According to DFT-r2SCAN, Sc$_{3}$Ru$_{2}$Al (space group P4/mmm) has a volume of 17.4 Å³/atom.
According to DFT-r2SCAN, NbAlCo$_{4}$ (space group F$\bar{4}$3m) has a volume of 11.9 Å³/atom.
At the DFT-PBEsol level, Pd$_{5}$Sn (space group C2/m) shows a volume of 15.3 Å³/atom.
According to DFT-r2SCAN, InBiO$_{3}$ (space group R$\bar{3}$) (P = 2 GPa) has a volume of 14.0 Å³/atom. Experimentally, InBiO3 (Pna21) at ambient pressure has a volume of 13.99 Å³/atom (diffraction).
At the DFT-PBEsol level, ordered In$_{0.8}$Ga$_{0.2}$P$_{0.6}$As$_{0.4}$ (space group R3m) shows a volume of 25.4 Å³/atom.
At the LAK level, Si7C (space group P-4m2) (-2.4% biaxial strain in the (110) plane) shows a volume of 17.1 Å³/atom.
According to HSE06+D3(BJ), Sc$_{2}$S$_{3}$ (scandium(III) sulfide) (space group P$\bar{3}$m1) has a volume of 20.4 Å³/atom.
According to mBEEF, MgAl2GeN4 (space group Pm) has a volume of 10.9 Å³/atom.
According to SevenNet-0 (machine-learned potential), TaWMo$_{2}$N$_{4}$ (space group P$\bar{3}$m1) (P = 3 GPa) has a volume of 10.4 Å³/atom.
At the SevenNet-l3i5+D3(BJ) (machine-learned potential) level, ordered InP$_{0.2}$As$_{0.8}$ (space group I$\bar{4}$m2) (+2.4% biaxial strain parallel to (001)) shows a volume of 28.6 Å³/atom.
According to DFT-r2SCAN, ordered In$_{1.5}$Ga$_{0.5}$O$_{3}$ (space group R3) has a volume of 11.9 Å³/atom.
According to CHGNet 0.3.0 (machine-learned potential), BaOsO$_{3}$ (space group Pm$\bar{3}$m) (P = 12 GPa) has a volume of 12.7 Å³/atom.
According to DFT-r2SCAN, ScHfO (space group P4/nmm) has a volume of 14.9 Å³/atom.
According to CHGNet 0.3.0 (machine-learned potential), Y$_{2}$BiO$_{2}$ (space group I4/mmm) has a volume of 20.4 Å³/atom.
According to DFT-PBEsol, B<sub>4</sub>Ba<sub>2</sub>CoIr<sub>2</sub>Rh (space group No. 21) has a volume of 16.6 Å³/atom.
At the rigid-ion Morse (force field) level, BaMg3O4 (space group Pm-3m) shows a volume of 13.3 Å³/atom.
At the PET-MAD-S 1.6 (machine-learned potential) level, BaCdOPo (space group P6$_{3}$mc) (+2.25% biaxial strain parallel to (10$\bar{1}$0)) shows a volume of 29.8 Å³/atom.
According to PET-OMat-S (machine-learned potential), MgLaMn$_{2}$Al (space group F222) (remark: doubtful: it relaxed to a cell whose proportions differ from the given one's by over 8%) has a volume of 20.9 Å³/atom.
At the DFT-PBEsol level, ZrVNb$_{2}$N$_{4}$ (space group P3m1) shows a volume of 10.2 Å³/atom.
According to PET-MAD-S 1.6 (machine-learned potential), W6PtAl (space group Pm-3) has a volume of 15.6 Å³/atom.
According to DFT-PBEsol, CaZnBr$_{2}$ (space group R$\bar{3}$m) (remark: doubtful: two programs disagree under PBEsol) has a volume of 34.3 Å³/atom.
At the vdW-DF3-opt2 level, La$_{4}$Ag$_{3}$Zn (space group P4/mmm) shows a volume of 26.7 Å³/atom.
According to PET-MAD-S 1.6+D3(BJ) (machine-learned potential), AgCd2AlTe4 (space group I-42m) (at 4.5 GPa) has a volume of 29.7 Å³/atom.
According to optB88-vdW, Co2GaGe (space group Fm-3m) has a volume of 12.2 Å³/atom.
At the DFT-PBEsol level, Ba$_{2}$AgO$_{4}$ (space group I4/mmm) shows a volume of 15.7 Å³/atom.
According to MACE-MPA-0 (machine-learned potential), ZnAl$_{2}$O$_{4}$ (zinc aluminate) (space group Cmcm) has a volume of 9.0 Å³/atom. When ZnAl2O4 (Fd-3m) is measured, the volume is 9.44 Å³/atom (diffraction).
At the r2SCAN-L level, ordered Si$_{0.5}$Ge$_{0.375}$Sn$_{0.125}$ (space group Pm) shows a volume of 22.8 Å³/atom.
At the DFT (LDA) level, SrAl (space group Pm-3m) shows a volume of 28.2 Å³/atom.
At the DFT (LDA) level, SrPtAs (space group P63/mmc) shows a volume of 22.5 Å³/atom.
According to DFT-r2SCAN, Ni3S2 (space group R32) has a volume of 13.1 Å³/atom. When Ni3S2 (R32) is measured, the volume is 13.50 Å³/atom (diffraction).
At the vdW-DF-C09 level, CH$_{4}$ (methane) (space group I$\bar{4}$3m) shows a volume of 9.2 Å³/atom.
At the DFT-PBEsol level, BaSrMgAs$_{2}$ (space group Cmc2$_{1}$) (P = 1 GPa) shows a volume of 28.9 Å³/atom.